Relaxed structures from a DFT study of Ir on Al's site in AlF3 (R-3c)

They can include metastable forms and reference structures, such as a clean host or a free molecule. Learned potentials proposed many of the starting structures, and made any amorphous part.

A periodic cell (Al15F48Ir), relaxed in DD-RSH-CAM:
64
Lattice="-4.884 -8.4593 0 -9.768 0 0 -4.884 -2.8198 -8.323" pbc="T T T"
F -14.41 -9.888 -7.281
F -11.092 -8.053 -7.347
F -16.004 -7.97 -7.281
F -13.546 -7.548 -7.283
F -7.026 -5.593 -7.347
F -11.189 -3.3 -7.347
F -9.26 -9.799 -7.185
F -8.674 -7.444 -7.234
F -11.871 -5.701 -7.231
F -13.617 -4.014 -7.185
F -8.762 -3.801 -7.232
F -6.429 -3.134 -7.186
Al -14.652 -8.468 -6.25
Al -9.762 -8.428 -6.219
Al -12.179 -4.263 -6.219
Al -7.364 -4.253 -6.218
F -10.863 -9.444 -5.256
F -5.933 -4.699 -5.257
F -12.507 -2.8 -5.258
F -15.758 -9.382 -5.215
F -13.306 -8.969 -5.216
F -14.891 -7.051 -5.216
F -10.137 -7.035 -5.208
F -8.381 -5.274 -5.206
F -10.785 -4.634 -5.207
F -8.432 -8.852 -5.109
F -13.211 -5.203 -5.108
F -7.661 -2.889 -5.109
Al -14.652 -5.648 -4.169
Al -9.768 -5.648 -4.169
Al -12.21 -1.419 -4.169
Al -7.326 -1.419 -4.169
F -11.876 -8.407 -3.229
F -6.326 -6.094 -3.229
F -11.105 -2.445 -3.229
F -7.029 -8.497 -3.08
F -8.752 -6.662 -3.131
F -13.604 -6.597 -3.08
F -11.155 -6.022 -3.132
F -9.4 -4.261 -3.13
F -4.646 -4.245 -3.121
F -6.23 -2.328 -3.122
F -8.674 -1.852 -3.082
F -3.779 -1.914 -3.123
Al -12.172 -7.043 -2.12
Al -7.357 -7.033 -2.119
Al -9.774 -2.868 -2.119
Al -4.885 -2.829 -2.088
F -13.109 -8.162 -1.153
F -5.919 -7.283 -1.153
F -10.277 -1.497 -1.154
F -10.775 -7.495 -1.107
F -7.665 -5.595 -1.107
F -10.863 -3.852 -1.104
F -5.99 -3.749 -1.055
F -3.533 -3.327 -1.057
F -5.127 -1.409 -1.057
F -8.348 -7.996 -0.991
F -12.511 -5.703 -0.991
F -8.444 -3.243 -0.991
Al -12.21 -4.238 -0.008
Al -7.326 -4.238 -0.007
Ir -9.769 -0.008 -0.007
Al -4.884 -0.009 -0.008

A periodic cell (Al15F48Ir, charge -1, net moment 1 μB), relaxed in DD-RSH-CAM with forces of up to 0.22 eV/Å left:
64
Lattice="-4.884 -8.4593 0 -9.768 0 0 -4.884 -2.8198 -8.323" pbc="T T T"
F -6.971 -5.578 -7.364
F -14.396 -9.886 -7.274
F -16.008 -7.976 -7.27
F -11.069 -8.04 -7.348
F -13.54 -7.549 -7.274
F -11.182 -3.294 -7.348
F -8.666 -7.287 -7.187
F -11.836 -5.715 -7.218
F -13.609 -4.081 -7.155
F -8.788 -3.823 -7.227
F -9.009 -9.63 -7.057
F -6.479 -3.088 -7.14
Al -14.651 -8.466 -6.25
Al -9.715 -8.394 -6.195
Al -12.194 -4.252 -6.222
Al -7.348 -4.238 -6.233
F -10.859 -9.43 -5.256
F -12.542 -2.772 -5.283
F -15.763 -9.368 -5.225
F -13.312 -8.968 -5.211
F -14.882 -7.046 -5.222
F -10.165 -7.013 -5.193
F -8.376 -5.272 -5.218
F -5.923 -4.693 -5.249
F -10.791 -4.62 -5.199
F -13.187 -5.212 -5.072
F -7.681 -2.895 -5.078
F -8.423 -8.743 -4.968
Al -14.647 -5.645 -4.168
Al -9.763 -5.645 -4.168
Al -12.205 -1.415 -4.167
Al -7.321 -1.416 -4.167
F -11.104 -2.547 -3.366
F -11.846 -8.396 -3.256
F -6.339 -6.079 -3.263
F -6.984 -8.518 -3.052
F -8.736 -6.67 -3.136
F -13.604 -6.597 -3.085
F -11.15 -6.018 -3.117
F -9.362 -4.277 -3.142
F -4.645 -4.244 -3.112
F -6.215 -2.323 -3.123
F -8.668 -1.86 -3.079
F -3.764 -1.922 -3.11
Al -12.178 -7.051 -2.103
Al -7.332 -7.038 -2.113
Al -9.811 -2.897 -2.139
Al -4.875 -2.824 -2.085
F -10.518 -1.662 -1.276
F -13.05 -8.201 -1.195
F -5.916 -7.209 -1.181
F -10.739 -7.467 -1.108
F -7.69 -5.576 -1.117
F -10.86 -4.005 -1.148
F -5.986 -3.742 -1.061
F -3.518 -3.315 -1.065
F -5.131 -1.404 -1.061
F -8.345 -7.997 -0.987
F -12.556 -5.713 -0.971
F -8.457 -3.251 -0.988
Al -12.205 -4.235 -0.006
Al -7.321 -4.235 -0.006
Ir -9.766 -0.01 -0.002
Al -4.879 -0.006 -0.006

A periodic cell (Al15F48Ir, charge -3, net moment 1 μB), relaxed in DD-RSH-CAM:
64
Lattice="-4.884 -8.4593 0 -9.768 0 0 -4.884 -2.8198 -8.323" pbc="T T T"
Al -12.163 -7.083 -8.31
Ir -6.099 -3.049 -7.978
F -11.2 -3.289 -7.363
F -14.465 -9.932 -7.253
F -15.987 -8.11 -7.297
F -11.016 -7.901 -7.289
F -13.533 -7.575 -7.293
F -8.668 -7.458 -7.277
F -11.88 -5.684 -7.27
F -12.013 -10.048 -7.232
F -7.002 -5.857 -7.196
F -8.882 -3.889 -7.228
F -9.131 -9.783 -7.113
F -13.633 -3.966 -7.114
Al -7.218 -4.239 -6.372
Al -14.612 -8.513 -6.255
Al -12.246 -4.226 -6.274
Al -9.7 -8.509 -6.249
F -14.87 -7.073 -5.265
F -15.693 -9.398 -5.16
F -13.283 -8.962 -5.188
F -10.036 -7.055 -5.211
F -8.355 -5.208 -5.21
F -10.809 -4.669 -5.239
F -5.865 -4.701 -5.214
F -12.434 -2.803 -5.174
F -10.758 -9.432 -5.148
F -13.167 -5.23 -5.084
F -7.608 -2.91 -5.089
F -8.345 -8.808 -5.048
Al -14.624 -5.664 -4.191
Al -9.739 -5.639 -4.203
Al -7.28 -1.459 -4.196
Al -12.173 -1.405 -4.138
F -6.354 -6.054 -3.352
F -11.824 -8.459 -3.253
F -13.579 -6.628 -3.154
F -11.127 -6.098 -3.153
F -7 -8.489 -3.071
F -8.697 -6.61 -3.136
F -4.58 -4.272 -3.09
F -9.459 -4.239 -3.13
F -11.093 -2.394 -3.132
F -6.196 -2.384 -3.107
F -8.637 -1.887 -3.095
F -3.759 -1.916 -3.108
Al -12.21 -7.137 -2.092
Al -7.273 -6.999 -2.115
Al -4.844 -2.852 -2.076
Al -9.734 -2.834 -2.041
F -5.793 -7.112 -1.365
F -13.096 -8.181 -1.196
F -8.403 -7.972 -1.076
F -10.742 -7.495 -1.104
F -12.491 -5.686 -1.062
F -7.653 -5.573 -1.111
F -10.818 -3.911 -1.07
F -3.476 -3.312 -1.05
F -5.127 -1.426 -1.082
F -5.927 -3.777 -1.048
F -8.355 -3.313 -1.031
F -10.1 -1.596 -0.983
Al -12.185 -4.315 0
Al -4.874 -0.028 -0.004

A periodic cell (Al15F48Ir, charge -4), relaxed in DD-RSH-CAM with forces of up to 0.25 eV/Å left:
64
Lattice="-4.884 -8.4593 0 -9.768 0 0 -4.884 -2.8198 -8.323" pbc="T T T"
Al -17.083 -7.071 -8.321
Al -12.205 -7.104 -8.286
F -6.965 -5.642 -7.544
F -11.11 -3.456 -7.391
F -14.711 -9.91 -7.282
F -11.058 -7.952 -7.28
F -13.558 -7.613 -7.252
F -8.686 -3.696 -7.342
F -16.013 -7.982 -7.249
F -8.639 -7.525 -7.217
F -11.897 -5.781 -7.165
F -12.417 -9.916 -7.065
F -9.436 -9.878 -7.147
F -13.518 -4.05 -7.135
Al -7.09 -3.08 -6.977
Al -14.673 -8.507 -6.235
Al -9.748 -8.476 -6.222
Al -12.183 -4.319 -6.181
F -12.448 -2.798 -5.272
F -10.821 -9.456 -5.169
F -15.765 -9.396 -5.182
F -14.886 -7.087 -5.243
F -10.222 -7.121 -5.228
F -8.447 -5.398 -5.192
F -10.799 -4.683 -5.174
F -7.495 -2.873 -5.211
F -13.395 -8.992 -5.09
F -8.415 -8.911 -5.096
F -5.828 -4.696 -5.126
F -13.171 -5.237 -5.012
Al -9.692 -5.776 -4.165
Al -7.316 -1.466 -4.175
Al -4.956 -5.703 -4.14
Al -12.185 -1.449 -4.115
F -11.079 -2.612 -3.308
F -11.866 -8.479 -3.237
F -13.6 -6.69 -3.157
F -11.234 -6.053 -3.156
F -3.779 -2.05 -3.162
F -8.918 -6.831 -3.139
F -6.277 -6.396 -3.141
F -9.363 -4.352 -3.099
F -6.22 -2.385 -3.13
F -8.637 -1.997 -3.1
F -6.928 -8.714 -2.978
F -4.671 -4.337 -3.022
Al -12.225 -7.083 -2.123
Al -9.792 -2.988 -2.127
Al -4.894 -2.891 -2.085
Al -6.526 -7.084 -1.428
F -13.125 -8.189 -1.22
F -10.804 -7.534 -1.157
F -10.867 -4.026 -1.188
F -10.346 -1.671 -1.222
F -5.253 -5.955 -1.111
F -3.576 -3.403 -1.068
F -5.07 -1.407 -1.144
F -8.379 -7.934 -0.978
F -12.467 -5.742 -0.97
F -7.594 -5.651 -1.005
F -6.079 -3.599 -1.011
F -8.485 -3.343 -0.953
Al -9.771 -8.446 -0.095
Ir -0.359 -0.093 -0.02

A periodic cell (Al15F48Ir, charge +4, net moment 4 μB), relaxed in DD-RSH-CAM with forces of up to 0.57 eV/Å left:
64
Lattice="-4.884 -8.4593 0 -9.768 0 0 -4.884 -2.8198 -8.323" pbc="T T T"
Al -12.209 -7.05 -8.309
Al -9.778 -2.816 -8.314
Ir -4.882 -2.818 -8.307
F -11.235 -3.352 -7.373
F -9.164 -9.952 -7.273
F -16.099 -8.133 -7.294
F -11.048 -8.091 -7.328
F -13.578 -7.641 -7.307
F -7.024 -5.604 -7.343
F -13.816 -4.01 -7.272
F -6.336 -2.973 -7.29
F -14.461 -9.899 -7.179
F -8.638 -7.491 -7.245
F -8.703 -3.796 -7.228
F -11.972 -5.699 -7.146
Al -14.443 -8.535 -6.064
Al -9.797 -8.306 -6.104
Al -12.036 -4.282 -6.1
Al -7.455 -4.345 -6.11
F -14.843 -7.029 -5.265
F -5.936 -4.683 -5.296
F -12.464 -2.763 -5.315
F -10.776 -9.476 -5.23
F -8.396 -8.815 -5.176
F -10.274 -6.965 -5.183
F -8.353 -5.432 -5.164
F -10.634 -4.526 -5.173
F -15.711 -9.309 -5.134
F -13.133 -8.913 -5.104
F -13.207 -5.111 -5.086
F -7.639 -2.885 -5.148
Al -9.765 -5.644 -4.151
Al -4.886 -5.637 -4.149
Al -7.263 -1.441 -4.099
Al -2.444 -1.409 -4.143
F -6.331 -6.179 -3.219
F -11.09 -2.437 -3.15
F -3.836 -1.92 -3.219
F -11.829 -8.415 -3.096
F -8.897 -6.761 -3.128
F -11.182 -5.852 -3.146
F -9.253 -4.326 -3.119
F -4.694 -4.28 -3.058
F -6.296 -2.411 -3.102
F -7.052 -8.514 -2.976
F -13.595 -6.645 -3.046
F -8.69 -1.835 -3.023
Al -7.501 -6.999 -2.192
Al -12.083 -6.931 -2.195
Al -9.725 -2.989 -2.189
Al -4.941 -2.781 -2.114
F -7.576 -5.59 -1.136
F -10.879 -3.812 -1.06
F -3.564 -3.147 -1.115
F -5.139 -1.304 -1.123
F -13.203 -8.308 -1.008
F -10.853 -7.406 -1.024
F -5.721 -7.272 -1.024
F -12.563 -5.655 -1.004
F -5.99 -3.661 -0.964
F -10.374 -1.331 -1.023
F -8.312 -7.914 -0.912
F -8.506 -3.208 -0.935
Al -2.606 -4.093 -0.15

A periodic cell (Al15F48Ir, charge +4, net moment 2 μB), relaxed in HSE06:
64
Lattice="-4.884 -8.4593 0 -9.768 0 0 -4.884 -2.8198 -8.323" pbc="T T T"
Al -12.197 -7.045 -8.296
Ir -14.649 -2.824 -8.313
F -11.301 -3.247 -7.366
F -9.069 -9.962 -7.253
F -14.495 -9.799 -7.268
F -16.186 -8.265 -7.252
F -11.05 -8.161 -7.323
F -13.622 -7.493 -7.273
F -6.916 -5.588 -7.345
F -13.858 -4.085 -7.257
F -6.384 -2.89 -7.272
F -8.594 -7.474 -7.21
F -11.843 -5.675 -7.17
F -8.759 -3.823 -7.24
Al -14.532 -8.449 -6.07
Al -9.79 -8.343 -6.077
Al -12.037 -4.271 -6.096
Al -7.452 -4.34 -6.127
F -5.907 -4.56 -5.271
F -12.566 -2.786 -5.271
F -10.737 -9.571 -5.227
F -13.12 -8.832 -5.169
F -15.031 -6.99 -5.245
F -10.339 -6.967 -5.195
F -8.312 -5.51 -5.192
F -10.579 -4.449 -5.187
F -7.759 -2.869 -5.169
F -15.641 -9.428 -5.084
F -8.349 -8.763 -5.139
F -13.177 -5.22 -5.118
Al -9.754 -5.64 -4.163
Al -4.901 -5.612 -4.143
Al -7.288 -1.443 -4.122
Al -2.432 -1.419 -4.109
F -6.385 -6.049 -3.181
F -11.219 -5.769 -3.167
F -3.874 -1.816 -3.168
F -11.76 -8.417 -3.136
F -8.942 -6.829 -3.123
F -13.65 -6.734 -3.081
F -9.142 -4.331 -3.125
F -4.542 -4.268 -3.065
F -11.141 -2.534 -3.115
F -6.345 -2.5 -3.106
F -6.945 -8.491 -2.967
F -8.75 -1.747 -3.05
Al -7.506 -6.998 -2.177
Al -12.1 -6.923 -2.235
Al -9.69 -2.989 -2.191
Al -4.923 -2.806 -2.099
F -10.827 -7.367 -1.074
F -7.69 -5.608 -1.081
F -10.762 -3.911 -1.051
F -3.485 -3.11 -1.071
F -5.267 -1.349 -1.105
F -13.157 -8.39 -1.04
F -5.678 -7.194 -1.036
F -12.641 -5.672 -1.037
F -5.916 -3.798 -0.975
F -10.455 -1.336 -1.034
F -8.295 -7.995 -0.913
F -8.421 -3.111 -0.949
Al -2.495 -4.141 -0.137
Al -4.935 -0.009 -0.028

A periodic cell (Al15F48Ir, charge -4), relaxed in HSE06 with forces of up to 0.27 eV/Å left:
64
Lattice="-4.884 -8.4593 0 -9.768 0 0 -4.884 -2.8198 -8.323" pbc="T T T"
Al -12.2 -7.098 -8.292
Al -7.312 -7.041 -8.301
F -6.875 -5.636 -7.451
F -11.175 -3.356 -7.382
F -14.646 -9.877 -7.305
F -11.125 -8.041 -7.259
F -13.629 -7.507 -7.272
F -8.736 -7.423 -7.265
F -8.721 -3.79 -7.349
F -9.348 -9.905 -7.172
F -16.129 -8.073 -7.194
F -11.768 -5.778 -7.17
F -13.556 -4.196 -7.157
F -12.391 -10.02 -7.052
Al -7.069 -3.221 -6.926
Al -14.684 -8.488 -6.228
Al -9.745 -8.492 -6.235
Al -12.179 -4.32 -6.184
F -15.016 -7.064 -5.252
F -12.56 -2.8 -5.266
F -10.743 -9.568 -5.152
F -15.663 -9.525 -5.154
F -10.296 -7.14 -5.223
F -8.391 -5.489 -5.226
F -10.74 -4.606 -5.184
F -5.772 -4.56 -5.157
F -7.627 -2.922 -5.156
F -13.313 -8.866 -5.121
F -8.323 -8.817 -5.147
F -13.133 -5.326 -5.022
Al -9.672 -5.786 -4.175
Al -4.97 -5.669 -4.15
Al -7.326 -1.468 -4.181
Al -12.177 -1.436 -4.114
F -11.178 -2.705 -3.261
F -11.775 -8.483 -3.23
F -13.649 -6.77 -3.173
F -6.349 -6.262 -3.173
F -11.264 -5.975 -3.169
F -3.857 -1.89 -3.175
F -8.952 -6.893 -3.13
F -9.272 -4.337 -3.113
F -6.302 -2.481 -3.109
F -8.735 -1.876 -3.11
F -6.818 -8.673 -3.001
F -4.533 -4.309 -3.027
Al -12.23 -7.068 -2.126
Al -9.791 -2.988 -2.122
Al -4.885 -2.862 -2.091
Al -6.546 -7.115 -1.418
F -13.069 -8.235 -1.194
F -10.765 -7.422 -1.151
F -10.465 -1.708 -1.194
F -5.252 -5.984 -1.12
F -10.766 -4.108 -1.113
F -3.474 -3.236 -1.08
F -5.209 -1.383 -1.149
F -8.344 -8.033 -1.023
F -12.542 -5.689 -0.995
F -7.669 -5.662 -1.004
F -5.993 -3.672 -0.992
F -8.407 -3.237 -0.978
Al -9.772 -8.437 -0.096
Ir -0.369 -0.136 -0.024

A periodic cell (Al15F48Ir, charge -2), relaxed in HSE06 with forces of up to 0.34 eV/Å left:
64
Lattice="-4.884 -8.4593 0 -9.768 0 0 -4.884 -2.8198 -8.323" pbc="T T T"
Al -12.166 -7.103 -8.292
Al -9.814 -2.827 -8.322
Ir -9.87 -11.023 -8.144
F -11.093 -8.183 -7.411
F -14.309 -9.895 -7.258
F -15.91 -7.902 -7.335
F -8.732 -7.46 -7.301
F -11.809 -5.664 -7.265
F -6.97 -5.578 -7.335
F -11.233 -3.254 -7.333
F -13.532 -7.457 -7.203
F -8.88 -3.928 -7.249
F -6.665 -2.987 -7.165
F -17.525 -9.648 -7.083
F -13.719 -3.971 -7.102
Al -9.381 -9.124 -6.714
Al -14.649 -8.458 -6.237
Al -12.232 -4.243 -6.221
Al -7.418 -4.241 -6.217
F -10.811 -9.653 -5.315
F -5.91 -4.583 -5.251
F -15.72 -9.435 -5.206
F -13.265 -8.867 -5.188
F -15.042 -7.042 -5.198
F -10.341 -6.978 -5.185
F -8.358 -5.358 -5.208
F -10.788 -4.501 -5.2
F -13.198 -5.328 -5.126
F -12.665 -2.858 -5.143
F -7.847 -2.91 -5.08
F -8.535 -8.846 -5.042
Al -12.162 -9.879 -4.209
Al -7.359 -9.86 -4.178
Al -9.847 -5.698 -4.213
Al -4.913 -5.637 -4.167
F -11.144 -2.508 -3.286
F -11.787 -8.435 -3.179
F -6.421 -5.95 -3.233
F -6.952 -8.45 -3.106
F -13.7 -6.708 -3.102
F -8.836 -6.738 -3.114
F -11.259 -5.931 -3.093
F -9.351 -4.28 -3.149
F -4.512 -4.245 -3.118
F -6.265 -2.458 -3.144
F -8.671 -1.785 -3.088
F -3.815 -1.805 -3.043
Al -12.224 -7.046 -2.09
Al -7.405 -7.014 -2.112
Al -9.773 -2.856 -2.119
Al -4.89 -2.824 -2.077
F -5.952 -7.089 -1.159
F -10.852 -3.958 -1.152
F -10.366 -1.571 -1.191
F -13.131 -8.12 -1.063
F -10.753 -7.383 -1.075
F -12.653 -5.62 -1.081
F -7.857 -5.6 -1.086
F -5.939 -3.863 -1.087
F -5.309 -1.4 -1.071
F -8.351 -8.101 -1.001
F -8.382 -3.22 -0.989
F -3.506 -3.184 -1.021
Al -2.451 -4.236 -0.014

A periodic cell (Al15F48Ir, charge -4), relaxed in DD-RSH-CAM with forces of up to 0.45 eV/Å left:
64
Lattice="-4.884 -8.4593 0 -9.768 0 0 -4.884 -2.8198 -8.323" pbc="T T T"
Al -12.182 -7.116 -8.291
Ir -5.247 -2.98 -8.277
F -7.007 -5.668 -7.537
F -14.636 -9.875 -7.303
F -16.025 -8.008 -7.259
F -11.064 -8.012 -7.287
F -8.658 -3.72 -7.303
F -11.057 -3.415 -7.31
F -13.537 -7.593 -7.249
F -8.667 -7.551 -7.244
F -11.827 -5.785 -7.178
F -13.406 -4.04 -7.214
F -9.443 -9.909 -7.112
F -12.34 -10.099 -6.96
Al -7.014 -3.304 -6.785
Al -14.665 -8.483 -6.242
Al -9.755 -8.498 -6.205
Al -12.14 -4.3 -6.177
F -5.79 -4.555 -5.393
F -14.876 -7.029 -5.325
F -15.746 -9.38 -5.177
F -10.227 -7.122 -5.239
F -8.46 -5.39 -5.217
F -12.445 -2.782 -5.235
F -10.803 -9.472 -5.119
F -13.389 -8.976 -5.106
F -8.394 -8.885 -5.092
F -13.193 -5.198 -5.08
F -10.802 -4.688 -5.138
F -7.531 -2.921 -5.055
Al -5.003 -5.601 -4.261
Al -9.68 -5.784 -4.16
Al -7.339 -1.444 -4.15
Al -12.168 -1.397 -4.089
F -6.36 -6.13 -3.42
F -11.894 -8.427 -3.269
F -11.093 -2.576 -3.267
F -13.606 -6.587 -3.217
F -4.694 -4.216 -3.161
F -8.92 -6.846 -3.138
F -11.216 -6.043 -3.132
F -9.355 -4.342 -3.11
F -8.675 -1.944 -3.067
F -3.772 -1.945 -3.114
F -6.871 -8.628 -2.964
F -6.247 -2.299 -3.039
Al -12.269 -7.069 -2.151
Al -9.783 -2.999 -2.116
Al -4.89 -2.868 -2.087
F -13.188 -8.174 -1.281
Al -6.669 -7.244 -1.253
F -5.38 -6.127 -1.265
F -10.85 -4.061 -1.174
F -10.36 -1.738 -1.16
F -10.836 -7.588 -1.127
F -3.552 -3.442 -1.127
F -8.382 -7.97 -0.997
F -12.498 -5.757 -0.971
F -6.031 -3.682 -1.028
F -8.447 -3.355 -0.968
F -5.058 -1.452 -1.049
F -7.64 -5.711 -0.935
Al -9.752 -8.458 -0.047
Al -12.21 -4.279 -0.009

A periodic cell (Al15F48Ir, charge -2), relaxed in DD-RSH-CAM with forces of up to 0.19 eV/Å left:
64
Lattice="-4.884 -8.4593 0 -9.768 0 0 -4.884 -2.8198 -8.323" pbc="T T T"
Al -12.178 -7.104 -8.302
Al -9.824 -2.825 -8.319
Ir -9.85 -11.017 -8.136
F -11.035 -8.109 -7.475
F -11.21 -3.34 -7.352
F -14.455 -9.89 -7.265
F -15.898 -7.827 -7.322
F -8.692 -7.515 -7.305
F -7.085 -5.578 -7.342
F -13.492 -7.592 -7.224
F -11.932 -5.69 -7.238
F -8.845 -3.821 -7.222
F -17.514 -9.653 -7.082
F -13.674 -3.87 -7.053
F -6.578 -3.07 -7.13
Al -9.354 -9.116 -6.713
Al -14.67 -8.463 -6.244
Al -12.227 -4.245 -6.212
Al -7.42 -4.24 -6.209
F -10.892 -9.578 -5.348
F -5.955 -4.69 -5.262
F -15.796 -9.316 -5.199
F -13.351 -8.985 -5.195
F -14.907 -7.042 -5.211
F -10.228 -6.99 -5.159
F -8.401 -5.278 -5.196
F -10.824 -4.593 -5.207
F -13.237 -5.231 -5.098
F -12.528 -2.851 -5.145
F -7.746 -2.929 -5.057
F -8.585 -8.97 -5.042
Al -12.171 -9.877 -4.22
Al -7.353 -9.868 -4.17
Al -9.837 -5.692 -4.199
Al -4.917 -5.641 -4.169
F -6.377 -6.061 -3.254
F -11.075 -2.409 -3.285
F -11.904 -8.416 -3.215
F -6.189 -2.321 -3.152
F -7.079 -8.467 -3.092
F -8.794 -6.655 -3.102
F -13.656 -6.604 -3.092
F -11.215 -6.001 -3.098
F -9.445 -4.273 -3.143
F -4.651 -4.244 -3.117
F -8.604 -1.883 -3.078
F -3.741 -1.926 -3.041
Al -12.222 -7.042 -2.102
Al -7.405 -7.016 -2.11
Al -9.766 -2.85 -2.12
Al -4.895 -2.822 -2.08
F -5.997 -7.192 -1.163
F -10.24 -1.538 -1.207
F -13.182 -8.022 -1.087
F -10.799 -7.488 -1.105
F -12.533 -5.628 -1.066
F -7.756 -5.582 -1.124
F -10.913 -3.849 -1.149
F -6.022 -3.735 -1.093
F -5.176 -1.4 -1.062
F -8.399 -8.002 -0.977
F -8.454 -3.304 -0.969
F -3.576 -3.301 -1.024
Al -2.452 -4.234 -0.014
